Simulation summary

KVO2(SO4) [P21/c], gap: own, wavelength: 201, period: 104, width: 31, height: 156 by r²SCAN+U, with independent particles => n (film, λ = 201 nm) 1.70, extinction coefficient k of the film at 201 nm 0.68
TiTeS [P3m1] by r²SCAN+D4 => ΔE_f -1.19 eV/atom
Y3SiSe2 [Immm] by r²SCAN => cell volume per atom 24.5 Å³/atom
LiNi3AlO5 [C2/m] by Boltzmann equation in r²SCAN+U (remark: without scattering by spins) => lattice thermal conductivity anisotropy κ_max/κ_min at 300 K (r2SCAN+U, BTE) 1.48, r2SCAN+U BTE phonon thermal conductivity κ_ph in the direction of poorest heat conduction at 300 K 8.96 W/m·K, orientation-averaged phonon thermal conductivity at T = 300 K from r²SCAN+U Boltzmann transport calculations 11.14 W/m·K
Rh2CaO4 [Pnma] by r²SCAN+rVV10 => electron DOS mass 1.09 m₀, hole density-of-states effective mass 8.97 m₀, smallest splitting between the lowest and next conduction bands near the conduction band minimum 0.40 eV, effective electron mass m_n* in the direction of lowest mass 1.05 m₀, heaviest principal electron mass 1.28 m₀, magnitude of the exchange splitting of the conduction band edge 0.00 eV
CdRhBa [C2/m] by r²SCAN => unscreened plasma frequency ω_p from the r²SCAN functional 2.20 eV, r2SCAN resistivity of a square wire of width 8 nm at 300 K 103.0 μΩ cm, ρ_ph(77 K) from Ziman's formula with r2SCAN 11.21 μΩ cm, electron momentum relaxation time at 300 K (Drude model) 19.3 fs, temperature coefficient of resistivity (TCR) due to electron-phonon scattering at 300 K, calculated with r2SCAN 0.343 % per K, r2SCAN electrical resistivity anisotropy ratio (max/min) 1.80
SrZnAs2O7 [P21/c] by DD-RSH-CAM with spin-orbit coupling => theoretical DD-RSH-CAM direct–fundamental gap difference E_g,dir − E_g 0.00 eV
Cr5Se8 [C2/m] by r²SCAN => intermediate principal plasma energy normalized to the largest 0.96, integrated solar absorptance A_sol of an optically flat surface 64 %, light transmittance τ_v of a layer of thickness 10 nm under daylight illumination 42 %, −Re(ε)/Im(ε) at a wavelength of 633 nm 0.00, reflectance (633 nm) 34 %, difference in reflectivity between polarization directions at a wavelength of 633 nm 4 points
ZnCa4O5 [I4] by full matrix elements in PBEsol, on HSE06's bands => mobility of electrons from a full-matrix-element calculation 72 cm2/V·s
cubic antiperovskite BiSr3N, temperature: 300, grain: 50, mass of: Sr, mass: 40.1 by Boltzmann equation in r²SCAN, with Sr's mass set to 40.1 => average lattice thermal conductivity at 300 K (BTE, r2SCAN) with the atomic mass of one element changed 3.36 W/m·K, phonon thermal conductivity κ_ph in the highest-κ direction at 300 K, from the Boltzmann equation with r2SCAN and a modified mass for one element 3.36 W/m·K, κ_lat along the lowest-conductivity axis (T = 300 K, BTE, r²SCAN, mass of one atomic species changed) 3.36 W/m·K, ratio of maximum to minimum directional lattice thermal conductivity at 300 K from the Boltzmann transport equation with r2SCAN and an altered atomic mass for one element 1.00, mean phonon thermal conductivity of the isotopically pure crystal at 300 K from the Boltzmann transport equation in r2SCAN, with the mass of one element altered 3.36 W/m·K, average frequency-normalised phonon broadening at 300 K from Boltzmann transport in r2SCAN with a modified mass for one element 3.19 %
MgLaCaSbO6 [Pc] by r²SCAN => crystal density 5.68 g/cm3, atomisation energy per atom 5.58 eV/atom
AlIn7As8 [F-43m] by strained cells' stresses (r²SCAN+rVV10) => longitudinal elastic modulus (AMSET input) 102 GPa
wurtzite-stannite CZGeS by r²SCANh => theoretical VBM–CBM gap 1.67 eV [experimental value: band gap 2.07 eV (10 K, polarized absorption)]
Ag2In2TeSe3 [C2], (20-1) surface by r²SCAN+rVV10 => E_surf 0.43 J m⁻²
aluminate sodalite WAl6Sr4O16 [I-43m] by r²SCAN => theoretical E_g^dir 4.16 eV
VAlO3 [R-3] by r²SCAN+U, with HSE06's ε∞ => frequency of the highest optical mode at the Γ point (LO–TO splitting included) 825 cm^-1, inverse effective dielectric constant (1/ε_∞ − 1/ε_0) 0.174